Calculated properties

compound & space group & system & theory & remark & result & observed \\
\hline
NiCu2 & Fm-3m & (111) surface, 9.5 Å film & MEAM (force field) & - & surface energy 0.94 J/m² & - \\
cubic dititanium carbide & - & (0 0 1) slab, 6.4-Å-thick slab & PBEsol & - & density of states within about 0.2 eV of the Fermi level 0.777 states/eV per atom & - \\
Hg4 S1 Se4 Te5 Zn6 & Pm, no. 6 & - & PET-OMat-S (machine-learned potential) & - & highest zone-centre vibration of the computed cell 265.3 cm⁻¹; energy of mixing from Hg2Zn3S3Se2 and Hg2Zn3Te3Se2 in the R3m structure 6.277 meV/atom & - \\
C3 Hf1 Ta2 & P-3m1, no. 164 & neutral missing tantalum atom (v_Ta), 24-atom supercell, referenced to the pure elements & MACE-MPA-0 (machine-learned potential) & - & formation energy 5.27 eV & - \\
As1 Br2 Pb2 Rb1 & P-6m2, no. 187 & - & r²SCAN & - & hole mass (harmonic mean over directions) 0.454 m_e & - \\
Ge9Si & I-4m2 & Al substituting for Ge (site 2 of 5), 1 in 27 & r²SCAN & - & theoretical widest gap near the Fermi level 0.502 eV; theoretical gap between filled and empty levels 0.000 eV & - \\
rock salt columbium carbide & - & (0 0 1) slab, 6.7-Å-thick slab & PBE & - & surface energy 1.43 J/m² & NbC (Fm-3m): mean surface energy 2.35 J/m² \\
Bi1 Sb1 Sn1 Te4 & C2/m, no. 12 & neutral missing bismuth atom (v_Bi), 42-atom supercell, referenced to the pure elements & rVV10 & doubtful & formation energy 1.92 eV & - \\
Fe1 K1 Se2 & C2/c, no. 15 & (0 0 1) slab, 5.2-Å-thick slab & PBE & not the ground state & electron affinity 4.61 eV & - \\
Nb1 O4 Ti1 & Cmmm, no. 65 & (0 1 0) slab, 6.7-Å-thick slab & PET-MAD-S 1.6 (machine-learned potential) & - & surface energy 0.63 J/m² & - \\
Mg1 O2 Zn1 & R3m, no. 160 & (11-20) slab, 4.8-Å-thick slab & BLYP & - & ionization energy 5.30 eV & - \\
ilmenite-type cadmium metastannate & - & - & BLYP & - & volume 14.2 Å³ per atom & - \\
La1 Na1 O12 Pb1 Sr1 Ti4 & P-42m, no. 111 & - & PBE & - & volume 12.1 Å³ per atom & - \\
C1 Si3 Sn2 & Imm2, no. 44 & (0 1 0) slab, 11.8-Å-thick slab & AM05 & - & theoretical band gap 0.00 eV & - \\
H4 Li4 Rh1 & I4/m, no. 87 & - & PBEsol & - & lattice constant a 6.248 Å; lattice constant c 4.070 Å; density 2.815 g/cm³; mean distance to the nearest neighbour 1.811 Å; shortest distance between two atoms 1.703 Å & a = 6.36 Å (single crystal, single-crystal X-ray precession photographs), density 2.707 g/cm³ (tetragonal, single crystal, single-crystal X-ray diffraction) \\
CaLi2 & - & (10-10) film, about 11 Å thick, with Ba for the outermost Ca & PBEsol & - & work function 2.29 eV & - \\
NbCo2Al & P4/mmm & - & rSCAN & - & density of states within about 0.4 eV of the Fermi level 0.695 states/eV per atom & - \\
GeSiP2 & Cm & - & PBEsol & - & lattice constant a 6.521 Å; lattice constant b 3.457 Å; lattice constant c 6.541 Å; density 4.066 g/cm³; mean distance to the nearest neighbour 2.350 Å; β of the conventional cell 115.7 ° & - \\
C1 N5 Ti6 & C2/m, no. 12 & (0 1 0) slab, 13.6-Å-thick slab & PET-OMat-S (machine-learned potential) & - & surface energy 2.55 J/m² & - \\
Al1 In1 Na2 O12 Si4 & C2, no. 5 & - & PBE & - & longitudinal speed of sound in a polycrystal 7.160 km/s; transverse speed of sound in a polycrystal 4.085 km/s; elastic Debye temperature 603.4 K & - \\
NbMo3Se8 & Pmm2 & - & PBE+D3(BJ) & - & formation energy -0.72 eV per atom & - \\
N2 Nb1 Ta1 & Imm2, no. 44 & (1 0 0) slab, 7.3-Å-thick slab & PBEsol & - & surface energy 3.31 J/m² & - \\
Mo1 Re1 Se4 & Pmma, no. 51 & free-standing 2D crystal, layer count 2 & PBE & - & density of states within about 0.2 eV of the Fermi level 0.407 states/eV per atom & - \\
C3 Nb1 Ta1 Ti1 & I4mm, no. 107 & - & PBE & - & density of states within about 0.2 eV of the Fermi level 0.333 states/eV per atom & - \\